Experimentally, unstrained ScS (Fm-3m) has a resistivity of 20 μΩ cm (300 K).
Q: What does DFT (PBEsol) give for rock-salt scandium monosulphide (under uniaxial strain of +2.25% in the [110] direction, other dimensions fixed)?
A: The ρ(300 K) is 34.8 μΩ-cm.

Task: estimate the optB88-vdW result for cooperite (platinum monosulfide) (+0.5% strain applied along the [001] axis).
Answer: strain-induced change in total energy 0.265 meV per atom and tension-positive uniaxial stress 0.889 GPa

Experiment gives Ti (P63/mmc) a plasma energy of 2.52 eV (Drude fit by eye to infrared optical constants).
Q: What does DFT (PBEsol) give for α-Ti (P63/mmc)?
A: The electronic density of states near the Fermi level (within about 0.2 eV) is 1.066 states/eV per atom, the ⟨v_F⟩ is 2.748 10⁵ m/s, the polarization-averaged intraband plasma energy is 3.946 eV, the ħω_p,ab is 3.908 eV, the Drude ħω_p (c-axis component) is 4.022 eV and the ρ_0λ averaged over transport directions is 11.38 10⁻¹⁶ Ω m².

Task: estimate the GW (G0W0 from PBE) result for CdMg2N2 (No. 164).
Answer: theoretical electronic band gap 0.98 eV

Task: estimate the DFT (PBEsol) result for ordered Mg0.5Zn0.5O (No. 156) (+2% (0001) biaxial strain).
Answer: single-crystal elastic constant C33 119.4 GPa, single-crystal elastic constant C44 50.03 GPa, strain-induced change in total energy 4.911 meV per atom, direction-averaged in-plane stress σ_ip (positive for tension) 3.401 GPa, polycrystalline Poisson's ratio ν (Hill average) 0.348 and polycrystalline longitudinal sound velocity 6.369 km s⁻¹

Q: What does DFT (PBEsol) give for MoTiC2 (No. 164)?
A: The mass density is 6.671 g/cm3, the average distance from each atom to its closest neighbor is 2.188 Å, the lattice parameter along the a axis is 3.007 Å, the length of lattice vector c is 5.334 Å and the avg. NN distance at the Ti site (6 neighbors) is 2.186 Å.

Q: What does DFT-LDA give for B3 beryllium selenide (under 8 GPa)?
A: The polycrystalline Poisson's ratio ν (Hill average) is 0.270, the polycrystalline longitudinal sound velocity is 6.386 km s⁻¹, the transverse wave speed c_T in a polycrystalline solid is 3.583 km s⁻¹ and the Debye temperature from elastic constants is 479.0 K.

Q: What does PBE+D3 give for MgGeN2 (P3m1) (-3% biaxial strain in the (0001) plane) (remark: doubtful)?
A: The hole effective mass (harmonic mean over directions) is 0.498 m_0.

In experiments on Nb3Sn (Pm-3n), the volume is 18.49 Å³/atom (diffraction).
Task: estimate the r2SCAN meta-GGA result for A15 niobium stannide (No. 223).
Answer: mean atomic volume 18.6 Å³/atom

Experimentally, LuPt3 (Pm-3m) has a volume of 16.33 Å³/atom (diffraction).
Q: What does PET-OMat-S (machine-learned potential) give for L12 LuPt3?
A: The mean atomic volume is 16.9 Å³/atom.

When SiC (F-43m) at ambient pressure is measured, the C12 is 132 GPa (give or take 10) and the C44 is 236 GPa. When SiC (cubic, F-43m) at ambient pressure is measured, the C11 is 390 GPa. When SiC (zinc blende (3C, beta), F-43m) at ambient pressure is measured, the shear modulus is 192 GPa (quoted earlier experiment). When SiC (β, F-43m) at ambient pressure is measured, the Young's modulus is 490 GPa (polycrystal, CVD material).
Q: What does DFT (PBEsol) give for 3C-carborundum (under 15 GPa)?
A: The polycrystalline shear modulus in the Voigt-Reuss-Hill approximation is 198.5 GPa, the Hill-averaged Young's modulus is 480.6 GPa, the single-crystal elastic constant C11 is 445.8 GPa, the single-crystal elastic constant C12 is 192.4 GPa and the single-crystal elastic constant C44 is 268.1 GPa.

Q: What does DFT (PBEsol) give for inverse perovskite Ti3InC?
A: The electronic density of states near the Fermi level (within about 0.2 eV) is 0.672 states/eV per atom, the polycrystalline shear modulus in the Voigt-Reuss-Hill approximation is 99.92 GPa, the Hill-averaged Young's modulus is 247.8 GPa, the single-crystal elastic constant C11 is 319.9 GPa, the single-crystal elastic constant C12 is 78.55 GPa and the single-crystal elastic constant C44 is 88.06 GPa.

Task: estimate the r2SCAN meta-GGA result for hexagonal diamond Si (P63/mmc) (+1.5% uniaxial strain along [11-20], other dimensions held).
Answer: average distance from each atom to its closest neighbor 2.357 Å, shortest Si–X distance (X in the first shell) 2.357 Å and longest Si bond length in the first coordination shell 2.375 Å

Q: What does DFT (PBEsol) give for In3BP4 (P-43m)?
A: The mass density is 4.698 g/cm3, the average distance from each atom to its closest neighbor is 2.229 Å, the lattice parameter along the a axis is 5.533 Å, the In–neighbour distance averaged over the 4 closest atoms is 2.534 Å and the B–neighbour distance averaged over the 4 closest atoms is 2.047 Å.

Measurements on NbC (Fm-3m) find a formation enthalpy of -140.45 kJ/mol (298 K).
Q: What does RPBE give for NbC (Cmcm)?
A: The enthalpy of formation is -0.29 eV/atom.

Task: estimate the r2SCAN meta-GGA result for B2 W0.5Mo0.5 (remark: without LO-TO splitting).
Answer: ω_max(Γ) 187 cm-1

Q: What does r2SCAN meta-GGA give for LiPd (No. 187)?
A: The phonon-limited electrical resistivity ρ_c at 300 K is 9.576 μΩ-cm and the electron MFP at 300 K is 40.98 nm.

Q: What does PBE0 give for Li2Se (dilithium selenide) (No. 225) (cell parameters taken from Li2S)?
A: The theoretical min. direct gap is 5.946 eV.

Task: estimate the DFT (PBEsol) result for RuCu2Al (Fm-3m).
Answer: electronic density of states near the Fermi level (within about 0.2 eV) 0.622 states/eV per atom, ⟨v_F⟩ 3.604 10⁵ m/s, single-crystal elastic constant C11 180.7 GPa, single-crystal elastic constant C12 194.1 GPa and single-crystal elastic constant C44 110.0 GPa

Task: estimate the DFT (PBEsol) result for Ga3P2Sb (No. 156).
Answer: polycrystalline shear modulus in the Voigt-Reuss-Hill approximation 40.39 GPa, Hill-averaged Young's modulus 101.4 GPa, single-crystal elastic constant C11 126.3 GPa, single-crystal elastic constant C12 42.93 GPa, single-crystal elastic constant C13 34.16 GPa and single-crystal elastic constant C33 145.9 GPa

Task: estimate the DFT-LDA result for B4As3N (No. 215).
Answer: polycrystalline longitudinal sound velocity 8.559 km s⁻¹, transverse wave speed c_T in a polycrystalline solid 5.426 km s⁻¹ and Debye temperature from elastic constants 794.1 K

In experiments on Pt (Fm-3m), the bulk modulus is 278.3 GPa (298 K, isothermal).
Q: What does r2SCAN meta-GGA give for face-centered cubic platinum?
A: The K_0 is 273 GPa.

Task: estimate the revPBE result for diamond cubic elemental tin (remark: doubtful).
Answer: electronic density of states near the Fermi level (within about 0.2 eV) 0.053 states/eV per atom

Q: What does DFT (PBE) give for ordered Ga0.25Sc0.25Al0.5N (No. 166)?
A: The mean atomic volume is 9.6 Å³/atom.